Simulation summary

At the DFT (LDA) level, the Nb-Mo-Al compound Nb₃Mo₃Al₂ (space group Pmm2) shows a cell volume per atom of 15.6 Å3/atom.

According to DFT-PBE, Li2CS3 (space group P63/mcm) has a lowest zone-centre optic mode frequency (negative when imaginary) of 64.08 cm⁻¹.

At the HSE06@PBE level, alpha-Li₂O (+0.8% (111) biaxial strain) shows a computed min. direct gap of 6.987 eV.

According to revPBE, yttrium cadmium selenide (Y₂CdSe₄) (space group P3m1) (external pressure of 1.5 GPa) has a computed min. direct gap of 0.678 eV.

At the DFT-PBEsol level, ferroelectric LiTaO3 (space group R3c) (+1.5% uniaxial strain along [11-20]) shows a cell volume per atom of 10.6 Å3/atom. In the lab, unstrained LiTaO3 (R3c) shows a volume of 10.57 Å³/atom (293 K, diffraction).

At the DFT-PBEsol level, tantalum tin sulfide (Ta₃SnS₆) (space group P6₃/mcm) (+1% (112̄0) biaxial strain) shows an a of 5.766 Å, a lattice parameter c of 14.64 Å, a D_calc of 6.775 g/cm^3, an average nearest-neighbor distance of 2.499 Å, a smallest first-neighbour distance of sulfur of 2.457 Å and a first-shell S bond distance (max.) of 2.478 Å.

According to DFT (LDA), In₂Ga₂SSe₃ (space group P3m1) (+1.5% uniaxial deformation along [11̄00], cell otherwise fixed) has a computed energy band gap of 0.18 eV.

At the DFT-r2SCAN level, silver indium selenide (AgInSe₂) (space group I4/mcm) shows a cell volume per atom of 23.8 Å3/atom. In experiments on AgInSe2 (I-42d), the volume is 27.00 Å³/atom (diffraction).

According to PBE+D3(BJ), Sn3S2Se4 (space group P3m1) (+1.5% uniaxial strain along [1-100]) has a computed energy band gap of 0.51 eV.

At the revTPSS level, the Ti-W compound TiW₃ (space group R3̄m) shows a DOS within ~0.2 eV of E_F of 0.857 states/eV per atom and an average v_F of 4.796 10⁵ m/s.

According to PET-OMat-S (machine-learned potential), Hf₂NbCN₂ (space group Imm2) has a cell volume per atom of 11.7 Å3/atom.

According to MACE-MPA-0 (machine-learned potential), sodium gold selenide (NaAu₃Se₂) (space group P3̄m1) has a ΔH_f of -0.29 eV per atom.

According to DFT-PBE, the Co-Ni-Al compound CoNi₃Al₄ (space group R3) (fixed CoNi₃Si₄ cell) has a DOS within ~0.2 eV of E_F of 0.610 states/eV per atom.

At the DFT-PBEsol level, KScHf2O6 (space group Amm2) (at 15 GPa) shows an a of 7.972 Å, a length of lattice vector b of 5.510 Å, a lattice parameter c of 5.664 Å, a D_calc of 7.169 g/cm^3, an average nearest-neighbor distance of 2.048 Å and a mean Sc-site bond distance (CN = 5) of 2.140 Å.

At the DFT-PBEsol level, ZrGeO₄ (space group Cmmm) shows a cell volume per atom of 11.1 Å3/atom. When ZrGeO4 (I41/a) is measured, the volume is 10.41 Å³/atom (diffraction).

According to DFT-PBEsol, zinc-blende CdS (space group F-43m) (at 2 GPa) (remark: doubtful) has an ε_∞ (isotropic average) of 6.512 and a static refractive index n(0) averaged over directions of 2.552. When CdS (hawleyite, F-43m) at ambient pressure is measured, the refractive index is 2.5 (at 589 nm). When CdS (zincblende, F-43m) at ambient pressure is measured, the electronic permittivity is 5.27.